Computed values

* RbVSe2 [Fddd], no spin: r2SCAN+rVV10 volumetric mass density 4.15 g cm⁻³, E_coh 3.91 eV per atom
* calcium aluminum silicide (CaAl₂Si₂) [P3̄m1, trigonal]: HSE06 hybrid DFT calculated electronic band gap 0.00 eV; vs experiment: band gap = 0 eV (CaAl2Si2 type, a metal, no gap)
* beryllium scandium fluoride (Be₂ScF₇) [R3̄, rhombohedral]: r2SCAN meta-GGA net magnetization 0.00 μ_B/atom
* Cl1 Eu1 F1 [P4/nmm, tetragonal]: HSE06 hybrid DFT HSE06 band gap 3.01 eV
* BaCo2O4 [Imm2]: r2SCAN+U enthalpy of formation -1.71 eV per atom
* NiTi2O5 [Cmc21]: r2SCAN+U maximum local magnetic moment 1.67 μ_B, net magnetization 0.00 T, E(lowest non-FM order) − E(FM) -1 meV per magnetic atom
* rubidium nickel bromide (Rb₂NiBr₆) [Fm3̄m, cubic]: r2SCAN+rVV10 volumetric mass density 4.50 g cm⁻³, E_coh 2.78 eV per atom
* Rb2TiO3 [Cmce]: an optimally tuned hybrid (PBE-based) tuned SR EXX fraction 25.4 %, spread Ω of the Wannier function used in the optimal tuning 1.31 Å²
* B2 IrAl [Pm3̄m, cubic]: r2SCAN meta-GGA volumetric mass density 13.58 g cm⁻³, E_coh 6.40 eV per atom, total density of states (TDOS) at EF 0.184 per eV per atom; vs experiment: density = 13.709 g/cm³ (X-ray)
* calcium lutetium oxide (Ca₂Lu₂O₅) [R3̄m, rhombohedral]: HSE06 hybrid DFT calculated electronic band gap 5.53 eV
* rubidium zinc oxide (Rb₂ZnO₂) [I4/mmm, tetragonal]: DFT (PBE) calculated smallest direct band-gap energy Eg,dir 1.98 eV
* magnesium aluminum germanide (MgAl₂Ge₂) [P3̄m1, trigonal]: r2SCAN meta-GGA shear modulus 39.9 GPa, Young's modulus 100 GPa
* Rb2SnAs2 [Ibam]: HSE06 hybrid DFT calculated smallest direct band-gap energy Eg,dir 1.76 eV, volumetric mass density 3.94 g cm⁻³
* Co₅Ga₃ intermetallic [Pbam, orthorhombic]: r2SCAN meta-GGA (remark: the magnetic order is undecided) net magnetization 0.87 μ_B/atom
* matlockite-type CaHBr: r2SCAN+rVV10 net magnetization 0.00 μ_B/atom
* (POCl3)(Cl2) [P-1]: r2SCAN+D4 volumetric mass density 2.02 g cm⁻³, formation energy with respect to competing phases 18 meV/atom
* Br2 Cl8 Pd5 [C2/m, monoclinic]: r2SCAN+rVV10 volume 23.6 Å3/atom
* magnesium thorium iodide (Mg₂ThI₆) [P3m1, trigonal]: HSE06 hybrid DFT calculated electronic band gap 0.85 eV
* RbLiF2 [C2/c]: the RPA on the volume (on PBEsol's orbitals) V_RPA 15.62 Å3/atom; vs experiment: volume = 15.92 Å³/atom (diffraction)
* strontium bismuth tin iodide (Sr₂Bi₂Sn₃I₁₀) [R3m, rhombohedral]: HSE06 hybrid DFT calculated electronic band gap 0.42 eV
* B2 F2 Hg1 O3 [C2, monoclinic]: r2SCAN+rVV10 shear modulus 64 GPa, Young's modulus 162 GPa
* CaVSbO6 [P3]: r2SCAN meta-GGA enthalpy of formation -2.35 eV per atom
* O3 Si1 Zn1 [Cmme, orthorhombic]: r2SCAN meta-GGA volumetric mass density 3.37 g cm⁻³, formation energy with respect to competing phases 45 meV/atom, E_coh 5.38 eV per atom; vs experiment: O3 Si1 Zn1 (amorphous): density = 3.86 g/cm³ (glass)
* Ba2 I1 K1 O6 [Fm3̄m, cubic]: r2SCAN meta-GGA volume 16.1 Å3/atom